formula	space group	case	observed	theory	remark	result
MgV2O6	C2/m	Se substituting for V, 1 in 6	-	HSE	-	theoretical widest gap near the Fermi level 1.564 eV; theoretical gap between filled and empty levels 1.467 eV; net spin moment of the cell 1 μB; largest spin moment on one atom 0.206 μB
LaNaO6Ti2	R3, No. 146	Ti_Na[0] defect, 40 atoms/cell	-	r²SCAN	-	theoretical widest gap near the Fermi level 2.520 eV; theoretical gap between filled and empty levels 0.000 eV
Cu2O4W	P-1, No. 2	Ca_Cu defect (site 1 of 5), 1 out of 8	undoped Cu2O4W (P1): band gap 1.97 eV (powder, diffuse reflectance)	HSE	-	theoretical widest gap near the Fermi level 1.402 eV; theoretical gap between filled and empty levels 1.151 eV; net spin moment of the cell 1 μB
AsCaHZn	R-3m, No. 166	Ca_i[0] defect, 56 atoms/cell	-	HSE	doubtful: the k-mesh, or the interpolation on it, may be too coarse	theoretical widest gap near the Fermi level 1.414 eV; net spin moment of the cell 2 μB; largest spin moment on one atom 0.139 μB
Mg2Cd4SSe5	Pm	neutral Se vacancy (site 3 of 5), 48-atom cell	-	GW (G0W0 from r2SCAN)	doubtful: the k-points may have missed a band edge, or a crossing of bands	theoretical widest gap near the Fermi level 2.562 eV; theoretical gap between filled and empty levels 2.562 eV
BBaBiS4	P-1, No. 2	-	BBaBiS4 (C2/m): band gap 2.34 eV (experimental value quoted from Geng et al.)	optB88-vdW	-	theoretical widest gap near the Fermi level 2.103 eV; theoretical gap between filled and empty levels 2.103 eV
At3CaCs	P6_3/mmc, No. 194	K_Cs defect, 1 out of 6	-	HSE	-	theoretical widest gap near the Fermi level 3.500 eV; theoretical gap between filled and empty levels 3.500 eV
CuBS2	I-42d	Ni substituting for B, 1 in 10	undoped CuBS2 (I-42d): band gap 3.61 eV (powder, UV-Vis diffuse reflectance)	DFT-LDA	doubtful: the moment doesn't fit the electron count, so bands are partly filled on this k-mesh	theoretical widest gap near the Fermi level 1.468 eV; theoretical gap between filled and empty levels 0.000 eV
Cd6HgS3Te4	R3m, No. 160	V_Cd[0] defect (site 4 of 6), 42 atoms/cell	-	HSE	-	theoretical widest gap near the Fermi level 0.514 eV; theoretical gap between filled and empty levels 0.000 eV
KO3Ta	Pm-3m, No. 221	Ca_K defect, 1 out of 8	KO3Ta (Pm-3m): band gap 3.5 eV (n-type)	optB86b-vdW	-	theoretical widest gap near the Fermi level 2.321 eV; theoretical gap between filled and empty levels 0.000 eV
InN6Sc4Y	P-3m1, No. 164	V_N[0] defect (next to 6 Sc), 36 atoms/cell	-	HSE	-	theoretical widest gap near the Fermi level 0.714 eV; theoretical gap between filled and empty levels 0.000 eV
palmierite-type Ba3Nb2O8	R-3m	Zr substituting for Ba (4-fold site), 1 in 6	-	r2SCAN+D3(BJ)	doubtful: the moment doesn't fit the electron count, so bands are partly filled on this k-mesh	theoretical widest gap near the Fermi level 3.386 eV; theoretical gap between filled and empty levels 0.000 eV
Ge2S2Te	Cc, No. 9	V_Ge[0] defect (4-fold site), 30 atoms/cell	-	vdW-DF-C09	-	theoretical widest gap near the Fermi level 0.945 eV; theoretical gap between filled and empty levels 0.945 eV
CoPSe	P2_13, No. 198	Co_P[0] defect, 48 atoms/cell	-	HSE	-	theoretical widest gap near the Fermi level 1.633 eV; theoretical gap between filled and empty levels 1.633 eV
S2SeTe2Zn5	Cm, No. 8	Cl_S defect (site 1 of 2), 1 out of 6	-	optB88-vdW	-	theoretical widest gap near the Fermi level 0.879 eV; theoretical gap between filled and empty levels 0.000 eV
Ba3InS4Cl	I4/mcm	neutral Cl-on-S antisite, 36-atom cell	-	GGA-PBEsol	-	theoretical widest gap near the Fermi level 1.991 eV; theoretical gap between filled and empty levels 0.245 eV
I6MnRb2	Fm-3m, No. 225	V_I[0] defect, 36 atoms/cell	-	HISS	-	theoretical widest gap near the Fermi level 2.791 eV; net spin moment of the cell 15 μB; largest spin moment on one atom 4.446 μB
Ga4N3P	I-42m, No. 121	-	-	r²SCAN	-	theoretical widest gap near the Fermi level 1.111 eV; theoretical gap between filled and empty levels 1.111 eV
CaInO2Cl	C2/m	neutral In vacancy, 30-atom cell	-	optB86b-vdW	-	theoretical widest gap near the Fermi level 2.571 eV; theoretical gap between filled and empty levels 0.050 eV
Al2SrTe4	Cccm, No. 66	Se_Te defect (site 2 of 2), 1 out of 24	-	HSE	-	theoretical widest gap near the Fermi level 2.312 eV; theoretical gap between filled and empty levels 2.312 eV
Pb2Se5	P1	neutral Pb interstitial, 35-atom cell	-	HSE	-	theoretical widest gap near the Fermi level 1.116 eV; theoretical gap between filled and empty levels 1.116 eV
Cd5S6Zn	P31m, No. 157	N_S defect (site 1 of 3), 1 out of 18	-	HSE	-	theoretical widest gap near the Fermi level 1.930 eV; theoretical gap between filled and empty levels 0.000 eV
CuK2Sb	Cmcm, No. 63	-	-	HSE	-	theoretical widest gap near the Fermi level 1.744 eV; theoretical gap between filled and empty levels 1.744 eV
O6OsRa2Y	I4/mmm, No. 139	V_Ra[0] defect, 40 atoms/cell	-	r²SCAN	not the ground state	theoretical widest gap near the Fermi level 0.309 eV; theoretical gap between filled and empty levels 0.000 eV
AlAs3Ga6P4	Imm2, No. 44	Si_P defect (site 2 of 4), 1 out of 8	-	HSE	-	theoretical widest gap near the Fermi level 1.555 eV; theoretical gap between filled and empty levels 0.000 eV
Cd2P2Ra	P-3m1, No. 164	-	-	HSE	-	theoretical widest gap near the Fermi level 1.218 eV; theoretical gap between filled and empty levels 1.218 eV
Al5As2Ga3P6	Pm, No. 6	-	-	DD-r2SCANH	-	theoretical widest gap near the Fermi level 2.154 eV; theoretical gap between filled and empty levels 2.154 eV
sinoite (N2OSi2)	-	Rh_Si defect, 1 out of 12	-	DD-r2SCANH	doubtful	theoretical widest gap near the Fermi level 3.707 eV
C2N2NiS2	C2/m, No. 12	-	band gap 2.5 eV (powder, diffuse reflectance)	rVV10	-	theoretical widest gap near the Fermi level 0.485 eV; theoretical gap between filled and empty levels 0.485 eV
Na2YScSe4	P2/m	neutral Y-on-Na antisite (site 1 of 2), 32-atom cell	-	AM05	-	theoretical widest gap near the Fermi level 1.332 eV; theoretical gap between filled and empty levels 0.000 eV
AgRhF4	P21/c	Pd substituting for Rh, 1 in 4	-	DD-r2SCANH	doubtful	theoretical widest gap near the Fermi level 1.365 eV; theoretical gap between filled and empty levels 1.365 eV
palmierite-type O8Sr3V2	-	-	optical gap 3.85 eV (rhombohedral, fundamental absorption boundary, optical absorption)	MGGAC	-	theoretical widest gap near the Fermi level 4.456 eV; theoretical gap between filled and empty levels 4.456 eV